Computed values

r²SCAN+rVV10 run on LiSrN in P6₃/mmc finished: calculated band-gap energy = 1.7 eV
HSE06 run on BiSbF₆ in Pm finished: calculated band-gap energy = 5.9 eV
HSE06 run on KBr₂Cl in Pnma finished: calculated band-gap energy = 3.4 eV
PBEsol run on MgIrAl₂ in Cmcm finished: calculated band-gap energy = 0.0 eV
HSE06 run on Cs₂BaHg₂F₄ in C2/m finished: calculated band-gap energy = 1.6 eV
r²SCAN run on SrCaPd₂H₄ in P4mm finished: calculated band-gap energy = 0.0 eV
GW (G₀W₀@r²SCAN) run on hexagonal La₂O₂S in P3̄m1, start: r²SCAN finished: calculated band-gap energy = 4.7 eV
r²SCAN run on Li₃Sc(BO₃)₂ in P2₁/c finished: calculated band-gap energy = 5.3 eV
DD-r²SCANH with spin-orbit coupling run on NH4In2I3 in P-42m finished: calculated band-gap energy = 2.6 eV
HSE06 run on GaAcO₃ in R3̄c finished: calculated band-gap energy = 4.9 eV
HSE06 run on monoclinic ScOF in P21/c finished: calculated band-gap energy = 6.4 eV
r²SCAN+rVV10 run on KBa₂NbS₄F₂ in P1̄ finished: calculated band-gap energy = 2.5 eV
HSE06 run on BaPtH₆ in R3̄m finished: calculated band-gap energy = 3.9 eV
DD-r²SCANH with spin-orbit coupling run on HgIn₂S₄ in I4̄ finished: calculated band-gap energy = 2.4 eV [experiment: HgIn2S4 (Fd-3m): band gap 1.67 eV (10 K, optical transmission)]
r²SCAN run on Be2PI in Pna21 finished: calculated band-gap energy = 2.6 eV
HSE06 run on Hg3Se2Cl2 in I213 finished: calculated band-gap energy = 2.9 eV [experiment: band gap 3.2 eV]
HSE06 run on RbUCl6 in R-3 finished: calculated band-gap energy = 3.7 eV
r²SCAN run on SnWO₄ in Pmmn finished: calculated band-gap energy = 3.2 eV [experiment: SnWO4 (β, cubic, P213): band gap 2.6 eV]
DD-r²SCANH with spin-orbit coupling run on ZnGa₂TiN₄ in Pmn2₁ finished: calculated band-gap energy = 4.3 eV
DD-r²SCANH with spin-orbit coupling run on CaMgGe in Pnma finished: calculated band-gap energy = 0.4 eV
HSE06 run on BaNd3ON3 in P4/mmm (remark: 4f levels left out) finished: calculated band-gap energy = 0.5 eV
HSE06 run on Ag₇CuI₅Br₃ in R3m finished: calculated band-gap energy = 2.3 eV
r²SCAN+rVV10 run on NaTlBi₂ in Fm3̄m finished: calculated band-gap energy = 0.0 eV
r²SCAN+rVV10 run on ZnIBr in I2₁2₁2₁ finished: calculated band-gap energy = 3.6 eV